First-principles data

Calculations on Al2Ga6Se5S3 in P3m1, #156 (+1.5% equibiaxial strain in (0001)) with rev-vdW-DF2 yield a V/N of 24.2 Å3/atom.

With PET-OMat-S (machine-learned potential), we obtain for Ni2AuSn2 in P3m1 a V/N of 17.4 Å3/atom.

Calculations on TiCoGe in P-62m with r2SCAN yield a V/N of 13.5 Å3/atom.

Calculations on C9H3Br2NO2S in C2/c, #15 with rVV10 yield a V/N of 13.4 Å3/atom.

With PBEsol, we obtain for Cd2MgTe3 in C222, #21 (C222 ordering, 13% unlike pairs) a V/N of 30.0 Å3/atom.

Calculations on Rb2TaBr6 in Fm-3m with r2SCAN yield a V/N of 33.1 Å3/atom.

With PET-MAD-S 1.6 (machine-learned potential), we obtain for vanadium aluminum carbide MAX phase (-0.8% equibiaxial strain in (11-20)) a V/N of 11.7 Å3/atom.

With PBEsol, we obtain for Zr2Nb2Ta4SiGe3 in I4mm (+1.6% uniaxial strain along [001]) a V/N of 17.6 Å3/atom.

Calculations on Bi4Pb4Se5Te5 in Pm, #6 (+1.6% equibiaxial strain in (001)) with r²SCAN+rVV10 yield a V/N of 32.2 Å3/atom.

Calculations on Sn2ZnBeAs4 in I-42m, #121 with MACE-MPA-0 (machine-learned potential) yield a V/N of 24.4 Å3/atom.

With r2SCAN, we obtain for CuBS2 in P21, #4 (-0.75% axial strain in the [001] direction) a V/N of 15.7 Å3/atom.

Calculations on Bi2TeO6 in Cmce, #64 (-2% equibiaxial strain in (100)) with PBEsol yield a V/N of 13.1 Å3/atom.

With MACE-MPA-0 (machine-learned potential), we obtain for AlZnTi in P63/mmc, #194 a V/N of 15.3 Å3/atom.

Calculations on Zn2Cs2SbP in P-6m2, #187 with SevenNet-0 (machine-learned potential) yield a V/N of 33.2 Å3/atom.

Calculations on Zn2Mg2RbAs3 in P-4m2, #115 with PBE0 yield a V/N of 24.1 Å3/atom.

With MACE-MPA-0 (machine-learned potential), we obtain for Ga3AlN4 in Amm2, #38 a V/N of 11.9 Å3/atom.

Calculations on Sn3Mg4 in Immm, #71 (1 GPa) with LDA yield a V/N of 22.4 Å3/atom.

With HSE06, we obtain for SnCdK2I6 in R3, #146 a V/N of 43.3 Å3/atom.

Calculations on NiIr8 in I4/mmm, #139 (15 GPa) with MACE-MPA-0 (machine-learned potential) yield a V/N of 13.6 Å3/atom.

With r²SCAN+D3(BJ), we obtain for He in Fm-3m (remark: doubtful: two programs disagree under rVV10) a V/N of 40.5 Å3/atom.

Calculations on niobium dioxide in C2/m, #12 with r2SCAN yield a V/N of 13.5 Å3/atom. Experimentally, NbO2 (I41/a) has a volume of 11.69 Å³/atom (diffraction).

Calculations on Al2Si2S5O in Cm, #8 with HSE06 yield a V/N of 17.5 Å3/atom.

Calculations on RbAgHgS2 in I-4m2 with r2SCAN yield a V/N of 25.5 Å3/atom.

With SCAN+rVV10, we obtain for AlIrTiCa in P4/nmm, #129 a V/N of 16.9 Å3/atom.

With PET-OMat-S (machine-learned potential), we obtain for Al2InNSb2 in Cm, #8 a V/N of 23.7 Å3/atom.

With MEAM (force field), we obtain for Ni3CoFe4 in P4mm, #99 (+3% equibiaxial strain in (100)) a V/N of 11.9 Å3/atom.

Calculations on Hf4Ta3 in I4/mmm, #139 with r2SCAN yield a V/N of 20.4 Å3/atom.

Calculations on C10H18Br2N4O2Sn in P-1, #2 with r²SCAN+D3(BJ) yield a V/N of 10.9 Å3/atom.

Calculations on C6H5IN2 in P-1, #2 with r²SCAN+D3(BJ) yield a V/N of 13.2 Å3/atom.

With PET-OMat-S (machine-learned potential), we obtain for Al2Co8TiW in P3m1, #156 a V/N of 12.0 Å3/atom.

With r²SCAN+D4, we obtain for C3H5N3O8 in Cmc21, #36 (2 GPa) a V/N of 9.1 Å3/atom. In experiments on C3H5N3O8 (Cmc21) at ambient pressure, the volume is 10.48 Å³/atom (293 K, diffraction).

With PET-OMat-S (machine-learned potential), we obtain for Rb2GeBr3Cl2I in Cm, #8 a V/N of 36.0 Å3/atom.